Task: estimate the MACE-MPA-0 (machine-learned potential) result for NiPd₅ (space group No. 189).
Answer: Hill shear modulus 47.71 GPa, Hill-averaged Young's modulus 129.4 GPa, C11 219.8 GPa, C12 135.1 GPa, C13 95.55 GPa and C33 259.1 GPa

Task: estimate the PET-MAD-S 1.6+D3(BJ) (machine-learned potential) result for ordered BiSI₀.₅Cl₀.₅ (space group No. 156) (remark: without LO-TO splitting).
Answer: highest Γ-point phonon frequency 264 1/cm

Task: estimate the LDA result for a freestanding sheet of InScSnTe₄.
Answer: calculated band gap E_g 0.00 eV

Q: What does PET-OMat-S+D3(BJ) (machine-learned potential) give for GaGePSe (space group No. 156)?
A: The C44 is 22.27 GPa and the isotropic Poisson ratio (VRH) is 0.183.

Q: What does PET-OMat-S (machine-learned potential) give for Rb₃SeTaTe₃ (space group No. 36) (Cm ordering, 40% unlike pairs)?
A: The largest normal-mode wavenumber at the simulation cell's Brillouin-zone center is 274.3 1/cm.

Q: What does PET-MAD-S 1.6+D3(BJ) (machine-learned potential) give for Br₄Cs₂I₂Sn (space group No. 139) (remark: without LO-TO splitting)?
A: The highest Γ-point phonon frequency is 201 1/cm.

Q: What does HISS give for Ga₂LiSc₂ (space group No. 127) (remark: without LO-TO splitting)?
A: The highest Γ-point phonon frequency is 411 1/cm.

Q: What does HSE give for magnesium telluride (MgTe) (space group No. 160)?
A: The C33 is 60.93 GPa, the C44 is 11.59 GPa, the isotropic Poisson ratio (VRH) is 0.340, the v_L (polycrystal) is 3.827 km/s, the v_t (polycrystal) is 1.883 km/s and the θ_D from elastic constants is 194.8 K.

Task: estimate the HISS+SOC result for B₂Ir₂Y (space group No. 70).
Answer: calculated band gap E_g 0.00 eV

Task: estimate the r²SCAN result for PtSi₄Ti₂Zr (space group No. 6) ((001) in-plane biaxial strain of -0.8%).
Answer: V/N 16.0 Å3/atom

Q: What does LDA give for Co₆NiRu (space group No. 25)?
A: The calculated band gap E_g is 0.00 eV.

Q: What does r²SCAN give for CGeSi₂ (space group No. 35) (uniaxial [001] strain of +2%)?
A: The lattice parameter a is 6.965 Å, the b is 13.97 Å, the lattice parameter c is 4.997 Å, the crystallographic density D_x is 3.847 g/cm³, the ⟨d_NN⟩ is 2.068 Å and the distance from carbon to the closest atom in its first coordination shell is 1.940 Å.

Q: What does LAK give for sodium antimonate (NaSbO₃) (space group No. 63) ([010] axis strained by +2%, remaining dimensions unchanged) (remark: doubtful)?
A: The hole conductivity effective mass (directional harmonic mean) is 1.502 m_0.

Task: estimate the GGA-PBEsol result for Au₃TaTe₄ (space group No. 111) (biaxially strained by +2% in the (001) plane, cell otherwise fixed).
Answer: calculated band gap E_g 0.00 eV

Q: What does PET-MAD-S 1.6+D3(BJ) (machine-learned potential) give for C₇F₅N (space group No. 7)?
A: The V/N is 13.0 Å3/atom.
Measurements on C7F5N (Cmce) find a volume of 12.91 Å³/atom (180 K, diffraction).

Task: estimate the LDA result for CdLiPtV (space group No. 216) (remark: without LO-TO splitting).
Answer: highest Γ-point phonon frequency 406 1/cm